First-principles data

- Ba4TiV2O10 (I4/mmm, tetragonal): PBE+U lattice constant a 4.060 Å, lattice constant c 28.98 Å
- Pd3Bi2AlCl2 (I-4m2, tetragonal): PBE+D3(BJ) volume 22 Å³ per atom
- GeSi5C6 (P31m), -0.5% biaxial strain in the (10-10) plane: GGA-PBE electron effective mass 0.37 electron masses
- LuGdIn2 (Fm-3m): GGA-PBE density 8.814 g/cm³, mean distance to the nearest neighbour 3.252 Å, lattice constant a 7.509 Å, mean distance from the Gd site to its 8 nearest neighbours 3.252 Å
- WTaGeSi3 (Cm, monoclinic): optB88-vdW formation energy -0.1 eV per atom
- TiNb3O8 (Immm, orthorhombic), (001) biaxial strain, ε = -1%: r²SCAN density of states within about 0.4 eV of the Fermi level 0.316 states/eV per atom, energy relative to the unstrained cell 4.496 meV/atom, mean in-plane stress, positive in tension -6.156 GPa
- HfTaCSi (R3m, rhombohedral): PET-OMat-S (machine-learned potential) elastic constant C44 21.46 GPa, Poisson's ratio (Hill average) 0.389, longitudinal speed of sound in a polycrystal 4.568 km/s, transverse speed of sound in a polycrystal 1.946 km/s, elastic Debye temperature 266.6 K
- TiRuO4 (P2_1/c, monoclinic): rSCAN magnetic moment 0.3 μB per atom
- 2H-ZnS: PET-OMat-S (machine-learned potential) volume 20 Å³ per atom; vs experimental value: volume = 19.81 Å³/atom (diffraction)
- K2O6BrCl (Cm, monoclinic): GGA-PBE calculated band gap 3.6 eV
- ε-FeSi-type NiSi, under biaxial strain of +2% in the (001) plane, other dimensions fixed: DFT-LDA density of states within about 0.2 eV of the Fermi level 0.336 states/eV per atom, energy relative to the unstrained cell 11.04 meV/atom, mean in-plane stress, positive in tension 7.839 GPa
- α-ScHO2 (Pnma): rev-vdW-DF2 formation energy -2.8 eV per atom; vs experimental value: ScHO2 (orthorhombic): formation enthalpy = -1093.3 kJ/mol (298 K)
- TiPtS2Se2 (P-3m1, trigonal), (0001) biaxial strain, ε = +3%: r²SCAN+rVV10 calculated band gap 0.0 eV
- Zn6S5Se (P3m1, trigonal): r²SCAN (remark: doubtful: it includes the strain energy of another functional's geometry) formation energy -1.0 eV per atom
- HfZrNb2O8 (Pmm2, orthorhombic): GGA-PBEsol formation energy -3.0 eV per atom
- NaCrSi3O8 (Pc, monoclinic): r²SCAN largest spin moment on one atom 2.810 μB
- Ag3CuNi2Sn2 (P-4m2, tetragonal): SevenNet-0 (machine-learned potential) lowest optical phonon at the zone centre (negative if imaginary) 49.35 cm⁻¹
- Co (Fm-3m): r²SCAN volume 11 Å³ per atom; vs experimental value: volume = 11.17 Å³/atom (diffraction)
- MoTeO6 (Pmn2_1, orthorhombic), (010) biaxial strain, ε = -1%: rev-vdW-DF2 lattice constant a 3.742 Å, lattice constant b 13.70 Å, lattice constant c 3.770 Å, density 5.493 g/cm³, mean distance to the nearest neighbour 1.840 Å, shortest distance from O to its first shell of neighbours 1.684 Å
- Sb2AlAs3 (P3m1, trigonal): PET-OMat-S (machine-learned potential) volume 32 Å³ per atom
- K5NaSe3 (P-62m, hexagonal), P = 3 GPa: GGA-PBE volume 31 Å³ per atom
- BP, sheet: r²SCAN+D3(BJ) mean in-plane Young's modulus of the sheet 144.7 N/m
- Co6B2Sn5 (P-62m, hexagonal): GGA-PBE magnetic moment 0.0 μB per atom
- Ge2Bi2Te5 (Cm, monoclinic), ε_[010] = -2%, uniaxial: HSE06@PBE (remark: doubtful) calculated band gap 0.6 eV
- tetragonal BiOCl: r²SCAN+D3(BJ) calculated smallest direct gap 3.385 eV; vs experimental value: smallest direct gap = 3.5 eV (298 K, optical absorption)
- scheelite-type NaReO4, (001) biaxial strain, ε = +3.6%: GGA-PBEsol lowest optical phonon at the zone centre (negative if imaginary) 72.13 cm⁻¹, mean electronic relative permittivity 2.998, long-wavelength refractive index (mean over directions) 1.732, birefringence (extraordinary less ordinary index) 0.072
- CrB-type CaSi: revPBE (remark: doubtful) mean Fermi velocity 3.493 10⁵ m/s
- GeSc4Te7 (P-3m1): GGA-PBEsol electron effective mass 0.60 electron masses
- InGaP2 (P3m1, trigonal): PBE+D3(BJ) formation energy -0.3 eV per atom
- Ni2AlAs (Pmc2_1, orthorhombic): GGA-PBEsol density of states within about 0.2 eV of the Fermi level 0.347 states/eV per atom
- rock-salt GaAs (Fm-3m): GGA-PBEsol bulk modulus 86 GPa; vs experimental value: GaAs (phase not stated): bulk modulus = 76.9 GPa (77 K)
- Cu2CdSnO4 (C2/m), +0.75% biaxial strain in the (001) plane: GGA-PBE volume 15 Å³ per atom